Computed values

Task: estimate the PBEsol+DMFT result for TiV2Mn (Immm).
Answer: highest long-lived on-site d-electron moment in the paramagnetic (PM) phase 0.223 μB, max. d-shell μ_inst 1.893 μB and quasiparticle mass renormalisation 1.278

Q: What does r2SCAN give for YPd4Ga8 (C2/m)?
A: The unit-cell parameter a is 10.34 angstrom, the b lattice parameter is 8.739 angstrom and the unit-cell parameter c is 5.528 angstrom.

Q: What does r2SCAN+D3(BJ) give for a two-dimensional crystal of ZrSe2 (R-3m) (2 layers)?
A: The CBM depth below vacuum is 5.23 eV.
Experiment gives ZrSe2 (P-3m1) an electron affinity of 5.02 eV ((001) face, photoemission threshold minus known band gap).

Q: What does DSH give for Cs8Tl4Rh4BrCl23 (P4mm) (remark: doubtful: the step to a band edge, which was taken from another method's bands, may not hold here)?
A: The calculated largest energy gap near the Fermi level is 5.147 eV and the calculated HOMO-LUMO energy gap ΔE_HL is 5.147 eV.

Task: estimate the HSE06 result for the ZnAlAsS(11-20) surface (R3m) (7.8 Å film).
Answer: mean distance to the closest neighbouring atom 2.322 angstrom, z_max − z_min of the slab's atomic positions 6.608 angstrom and shortest interatomic distance 2.233 angstrom

Q: What does r2SCAN give for the (010) surface of HfPtSi (P21/m) (5.8 Å film)?
A: The E_surf is 2.37 J/m².

Task: estimate the r2SCAN+D3(BJ) result for MgScZn3 (P2_1/m).
Answer: DOS within ~0.4 eV of E_F 0.464 states/eV per atom

Q: What does PET-OMAD-S (machine-learned potential) give for ZrNb3Ru (R3m)?
A: The isotropic aggregate V_S is 2.491 km s⁻¹ and the Debye temperature derived from elastic moduli is 323.1 K.

Task: estimate the HSE06 result for ScSeS (P-1).
Answer: calculated largest energy gap near the Fermi level 1.955 eV and calculated HOMO-LUMO energy gap ΔE_HL 1.955 eV

Q: What does r2SCAN+D3(BJ)-ATM give for NaBTiO4 (I-4)?
A: The V/N is 12.5 A^3/atom.

Q: What does r2SCAN+rVV10 give for the (101) surface of Zr4CoPd (P4/mcc) (8.2 Å film)?
A: The DOS within ~0.2 eV of E_F is 1.040 states/eV per atom.

Task: estimate the PBEsol result for Br substituting for Se (next to 2 Cd and 2 Zn) in Cd2ZnSe3 (Imm2) (1 in 15).
Answer: calculated largest energy gap near the Fermi level 0.610 eV and calculated HOMO-LUMO energy gap ΔE_HL 0.000 eV
Experiment gives undoped Cd2ZnSe3 (alloy, P63mc) a band gap of 1.99 eV (295 K, photoluminescence).

Task: estimate the r2SCAN result for L12 YbTl3.
Answer: unit-cell parameter a 4.761 angstrom, ρ 12.10 g/cm³, mean distance to the closest neighbouring atom 3.367 angstrom and shortest interatomic distance 3.367 angstrom

Q: What does LDA give for the Pt2NiCu3(100) surface (C2/m) (15.6 Å film)?
A: The DOS within ~0.2 eV of E_F is 0.704 states/eV per atom.

Task: estimate the PBEsol result for Mn-site W in a sheet of MgMn2O8 (1 in 6) (remark: doubtful: the run may have ended in a false, metastable or unconverged electronic or spin state).
Answer: work function Φ 8.49 eV

Task: estimate the HSE06 result for vanadium-site Mn in Ti2VMoC4 (R3m) (1 in 4).
Answer: DOS within ~0.4 eV of E_F 0.197 states/eV per atom, electron spin polarization in an energy window around E_F 4.52 % and maximum atom-resolved spin moment 3.104 μB

Task: estimate the PBEsol result for LaZrCu (Cmcm) (remark: without LO-TO splitting).
Answer: maximum zone-center phonon frequency (no LO-TO splitting) 195 cm^-1

Q: What does CAM-B3LYP give for Li-site Hf (site 2 of 2) in Föppl-structure LiO (1 in 16)?
A: The calculated HOMO-LUMO energy gap ΔE_HL is 4.810 eV, the total spin moment per cell is 3 μB and the maximum atom-resolved spin moment is 0.438 μB.

Q: What does PBEsol give for the LaCrS3(001) surface (Pnma) (13.0 Å film)?
A: The CBM depth below vacuum is 4.45 eV.

Q: What does HSE06 give for a neutral N vacancy (site 2 of 4) in In3AlN4 (Pc) (32-atom cell, from the pure elements) (remark: doubtful: it includes the strain energy of another functional's geometry)?
A: The defect formation energy is 2.24 eV.

Q: What does mBEEF give for the Cs2AgCl7(010) surface (I4/mmm) (15.1 Å film)?
A: The ionization potential (IP) is 7.33 eV.

Q: What does PBEsol give for the BaAg2InSn(010) surface (Imm2) (9.6 Å film)?
A: The E_surf is 0.76 J/m².

Task: estimate the PBEsol result for a neutral vacant Sn site (site 2 of 2) in SnGe5 (Cm) (36-atom cell, Ge-rich).
Answer: defect formation energy 2.15 eV

Q: What does HISS give for Co substituting for Si in In2Si2O7 (Fd-3m) (1 in 8) (remark: doubtful)?
A: The calculated largest energy gap near the Fermi level is 3.610 eV.

Q: What does PBEsol give for a neutral vacant Hg site in Cd2HgSe3 (P2_1) (24-atom cell, from the pure elements)?
A: The defect formation energy is 2.38 eV.

Task: estimate the LDA+U result for Si-site Fe in SiWO5 (C2/c) (1 in 4).
Answer: total spin moment per cell 4 μB and maximum atom-resolved spin moment 3.484 μB

Q: What does r2SCAN give for a film with its surfaces parallel to the (11-20) planes of MgTi3O6 (about 8 Å thick (on the ordered crystal's own axes), with N for the outermost O)?
A: The calculated band gap is 1.22 eV.

Q: What does HISS give for LiBa5Nb4O15 (R-3m)?
A: The DOS within ~0.4 eV of E_F is 0.142 states/eV per atom.

Task: estimate the r2SCAN+SOC result for Ir-site Co in HfFeIrGa (F-43m) (1 in 8).
Answer: calculated HOMO-LUMO energy gap ΔE_HL 0.000 eV

Q: What does r2SCAN give for Fe-site Ru in ScFeCo2Sb2 (Pmn2_1) (1 in 4)?
A: The unit-cell parameter a is 4.210 angstrom, the b lattice parameter is 8.314 angstrom, the unit-cell parameter c is 5.932 angstrom, the ⟨d⟩ from the doped site to its 10 NNs is 2.768 angstrom and the atomic volume change ΔΩ/Ω_0 is 0.239 %.

Task: estimate the N12 result for the W2B3(100) surface (Imm2) (6.1 Å film) (remark: doubtful: it includes the strain energy of another functional's geometry).
Answer: E_surf 3.86 J/m²

Task: estimate the r2SCAN result for Ni5S5O3 (Cm).
Answer: E_f -0.49 eV/atom